DFT results

1. hafnium tin oxide (HfSnO4) in P21/m, no. 11: PET-OMat-S (machine-learned potential) volume 12.0 Å^3/atom
2. Ge2SiC in P3m1, no. 156, external pressure of 1 GPa: LDA volume 15.3 Å^3/atom
3. tin zirconium titanium oxide (SnZrTi2O8) in Pmm2, no. 25, external pressure of 9 GPa: SevenNet-l3i5 (machine-learned potential) volume 10.5 Å^3/atom
4. cobalt zinc telluride (CoZnTe2) in P3m1, no. 156: PBE volume 27.0 Å^3/atom
5. In3ScO6 in R3, -1.5% biaxial strain in the (0001) plane: MACE-MPA-0+D3(BJ) (machine-learned potential) volume 12.5 Å^3/atom
6. B2 MgAu in Pm-3m, at 8 GPa: PBE volume 16.7 Å^3/atom; vs measured: MgAu (Pm-3m) at ambient pressure: volume = 17.31 Å³/atom (diffraction)
7. TiNbN2 in P4/mmm: PBEsol volume 9.9 Å^3/atom
8. strontium zirconium titanium oxide (Sr3ZrTi2O9) in Cmmm, no. 65, -1.5% biaxial strain parallel to (001): rigid-ion Morse (force field) volume 12.6 Å^3/atom
9. thallium potassium vanadium fluoride (Tl2KVF6) in Fm-3m, no. 225: SevenNet-0 (machine-learned potential) volume 18.4 Å^3/atom
10. SiO2 in Ima2, +0.8% biaxial strain in the (001) plane: PBEsol volume 18.5 Å^3/atom; vs measured: unstrained SiO2 (P3221): volume = 13.03 Å³/atom (diffraction)
11. PbMg4Se5 in Imm2: LDA volume 27.4 Å^3/atom
12. cubic perovskite barium ruthenate in Pm-3m, no. 221: PBE volume 13.2 Å^3/atom; vs measured: BaRuO3 (R-3m): volume = 13.78 Å³/atom (diffraction)
13. hexagonal close-packed tantalum: EAM (force field) (remark: doubtful: it relaxed to a cell whose proportions differ from the given one's by over 8%) volume 17.7 Å^3/atom; vs measured: Ta (P-421m): volume = 18.41 Å³/atom (diffraction)
14. Al2GaBP4 in Pm, no. 6, +2% biaxial strain parallel to (001): PBE volume 18.8 Å^3/atom
15. thallium indium bismuth fluoride (TlInBi2F8) in Cm, no. 8: PBE volume 22.4 Å^3/atom
16. Al4AsSb3 in I-42m, no. 121, +2.4% biaxial strain parallel to (001): PBEsol volume 28.2 Å^3/atom
17. Cs2PbHgBr6 in P4/mmm, at 6 GPa: SevenNet-0 (machine-learned potential) volume 33.3 Å^3/atom
18. kyanite (Al2SiO5), +3% [001] uniaxial strain: rigid-ion Morse (force field) volume 9.2 Å^3/atom; vs measured: unstrained Al2SiO5 (P-1): volume = 9.14 Å³/atom (diffraction)
19. K5CuSb2 in R-3m: r²SCAN+D3(BJ)-ATM volume 34.8 Å^3/atom
20. skutterudite iridium triantimonide, +1.6% [111] uniaxial strain: r2SCAN volume 25.6 Å^3/atom; vs measured: unstrained IrSb3 (Im-3): volume = 24.76 Å³/atom (diffraction)
21. tungsten molybdenum oxide (W3MoO12) in Cm, no. 8, external pressure of 2.5 GPa: PBEsol volume 13.8 Å^3/atom
22. normal spinel magnesium orthotitanate in Fd-3m, no. 227: rigid-ion Morse (force field) volume 10.8 Å^3/atom
23. erbium manganese boride (Er4Mn13B4) in Cmmm, no. 65: PBE volume 14.8 Å^3/atom
24. Ti2ZrHfGe4Si4 in C2, no. 5, -1.2% [100] uniaxial strain: CHGNet 0.3.0 (machine-learned potential) volume 16.4 Å^3/atom
25. alpha-NaOH in Cmcm, started as P21/m: r2SCAN volume 10.3 Å^3/atom; vs measured: NaOH (P21/m): volume = 10.98 Å³/atom (diffraction)
26. barium strontium oxide (BaSrO2) in R-3m, no. 166, chemically ordered, R-3m: PBEsol volume 19.4 Å^3/atom
27. indium gallium aluminum nitride (InGaAl2N4) in P-42m, no. 111, -0.8% [001] uniaxial strain: PBEsol volume 11.8 Å^3/atom
28. anatase-type zirconium dioxide: PET-OMAD-S (machine-learned potential) volume 14.2 Å^3/atom; vs measured: ZrO2 (P21/c): volume = 11.73 Å³/atom (298 K, diffraction)
29. In2PAs in P3m1, no. 156: SevenNet-0 (machine-learned potential) volume 27.8 Å^3/atom
30. tungsten molybdenum niobium sulfide (W2MoNbS8) in P3m1, no. 156: GFN1-xTB (tight binding) volume 17.0 Å^3/atom
31. hcp copper in P63/mmc, no. 194, -1.2% biaxial strain parallel to (11-20): PBEsol volume 11.2 Å^3/atom; vs measured: unstrained Cu (Fm-3m): volume = 11.81 Å³/atom (diffraction)
32. Al5N2PAs2 in R3m, no. 160, -2.4% [0001] uniaxial strain: PET-OMAD-S (machine-learned potential) volume 16.7 Å^3/atom